First-principles data

## rubidium hafnium oxide Rb2Hf2O5 (space group P4/mmm, No. 123), barium substitutional on rubidium (20-fold site), substituted fraction x = 1/8
GGA-PBE results
theoretical gap between filled and empty levels: 0.000 eV

## Li2ClBr (space group P4/mmm), neutral H interstitial, 32-atom cell, from the pure elements
GGA-PBE results
formation energy: 2.58 eV

## TaS2 (tantalum disulfide), neutral sulfur-on-tantalum antisite defect in a sheet, 36-atom supercell, S-rich conditions
LDA results
remark: doubtful: it includes the strain energy of another functional's geometry
formation energy: 0.49 eV

## ordered Zr0.5Ti0.5Si2 (space group F222, No. 22)
GGA-PBEsol results
lattice constant a: 4.921 Å
lattice constant b: 8.405 Å
lattice constant c: 8.754 Å
density: 4.612 g/cm³
mean distance to the nearest neighbour: 2.591 Å
shortest distance between two atoms: 2.575 Å

## Cd3F2Br2Cl2 (space group Fmmm, No. 69)
PBE+D3 results
formation energy: -1.31 eV per atom

## thenardite-type silver sulphate(010) slab, d_slab = 8.5 Å
HSE06@PBE results
theoretical band gap: 3.05 eV
experimental value: bulk Ag2SO4 (orthorhombic, Fddd): band gap 3.86 eV (powder, 300 K, UV-vis-NIR diffuse reflectance)

## B2NP(11-20) slab (space group P3m1, No. 156), d_slab = 4.3 Å
PET-OMAD-S (machine-learned potential) results
surface energy: 0.72 J/m²

## ordered In0.5Ga0.5Bi(001) slab (space group P42/nmc, No. 137), d_slab = 4.9 Å
GGA-PBE results
surface energy: 0.20 J/m²

## Ag-In compound AgIn (space group P-6m2, No. 187), (11-20)-oriented surface, d_slab = 7.9 Å
GGA-PBEsol results
surface energy: 0.56 J/m²

## niobium tin sulfide NbSnS4 (space group P2/m, No. 10), freestanding sheet, number of layers: 1
rev-vdW-DF2 results
density of states within about 0.2 eV of the Fermi level: 0.470 states/eV per atom

## lead zinc oxide PbZnO2 (space group P21/m, No. 11), (010)-oriented surface, d_slab = 16.5 Å
r²SCAN results
mean distance to the nearest neighbour: 1.987 Å
distance between the film's outermost nuclei: 13.58 Å
shortest distance between two atoms: 1.798 Å

## Cs2ZrI6 (cesium zirconium iodide) (space group Fm-3m, No. 225), titanium substitutional on zirconium, substituted fraction x = 1/4
PET-OMat-S (machine-learned potential) results
substitution energy: 1.24 eV

## ZrTe5, neutral Te vacancy (next to 1 Te and 2 Zr) in a sheet, 36-atom cell
HSE06@PBE results
remark: doubtful: the k-points may have missed a band edge, or a crossing of bands
theoretical gap between filled and empty levels: 0.159 eV

## Ga2NbSbO8 (space group Cm, No. 8), neutral missing gallium atom (site 2 of 2), 36-atom supercell, referenced to the pure elements
LDA results
remark: doubtful: it includes the strain energy of another functional's geometry
formation energy: 9.96 eV

## indium gallium aluminum phosphide InGaAlP3 (space group C2221, No. 20), (110)-oriented surface, d_slab = 10.6 Å
HSE06@PBE results
electron affinity: 4.12 eV

## BN (boron nitride) (space group F-43m, No. 216)
GGA-PBEsol results
volume: 5.9 Å³ per atom
experimental value: volume 5.91 Å³/atom (diffraction)